DFT results

Task: estimate the PBEsol result for rock-salt NaF in Fm-3m (-1% uniaxial strain along [111]).
Answer: atomic volume 12.5 Å³/atom
In experiments on unstrained NaF (Fm-3m), the volume is 12.49 Å³/atom (341 K, diffraction).

Task: estimate the PBE result for MoAg in Pmma, #51.
Answer: atomic volume 16.5 Å³/atom

Q: What does PBEsol give for TaMo2 in Fmmm, #69?
A: The density of electronic states g(E) within roughly 0.2 eV on either side of the Fermi level is 0.506 states/eV per atom, the average vF is 7.818 10⁵ m/s, the VRH shear modulus G is 108.1 GPa, the Young's modulus E in the Hill approximation is 284.5 GPa, the νH is 0.316 and the aggregate compressional wave velocity VP is 5.588 km s⁻¹.

Task: estimate the PBEsol result for MgZn2O3 in P3m1, #156 (+1% [0001] uniaxial strain).
Answer: B0 135 GPa

Q: What does HSE06@PBE give for wurtzite GaN in P63mc, #186?
A: The computed lowest direct band-gap energy E_dir is 3.198 eV.
In the lab, GaN (P63mc) shows a band gap of 3.3 eV (0 K, direct).

Task: estimate the PBEsol result for CrB-type NiB ((001) plane strained biaxially by +1%).
Answer: longest Ni bond length in the first coordination shell 2.157 Å and out-of-plane strain ε⊥ for the (001) orientation -0.944 %

Task: estimate the LDA result for antifluorite Rb2Se in Fm-3m, #225.
Answer: computed lowest direct band-gap energy E_dir 2.272 eV

Task: estimate the PET-OMat-S+D3(BJ) (machine-learned potential) result for marcasite-type RuAs2.
Answer: mean κ_lat (T = 300 K) 34.80 W m-1 K-1 and directionally averaged lattice thermal conductivity at room temperature without isotope scattering 36.98 W m-1 K-1
Experiment gives RuAs2 (Pnnm) a thermal conductivity of 16 W/(m K) (polycrystal, 295 K, laser flash).

Task: estimate the PET-OMAD-S (machine-learned potential) result for WAlN2 in P3m1.
Answer: B0 252 GPa

Task: estimate the TPSS result for 3R-CuAlO2 (remark: doubtful).
Answer: harmonic mean of the directional hole effective masses 1.993 m0
Experiment gives CuAlO2 (R-3m) a hole mass of 0.9 m_e (delafossite 3R, single crystal, in the basal plane, 300 K, ARPES).

Task: estimate the PBE result for Au in I4/mmm.
Answer: ρλ figure of merit for basal-plane transport 8.696 10⁻¹⁶ Ω m² and c-axis resistivity–mean free path product 8.761 10⁻¹⁶ Ω m²

Task: estimate the PBEsol result for TaHfCN in P4/mmm.
Answer: density of electronic states g(E) within roughly 0.2 eV on either side of the Fermi level 0.313 states/eV per atom, average vF 9.101 10⁵ m/s, directionally averaged bare plasma frequency 7.996 eV, free-carrier plasma energy in the ab plane 7.945 eV, Drude plasma frequency for light polarized along c 8.098 eV and ρ × λ (directional average) 7.302 10⁻¹⁶ Ω m²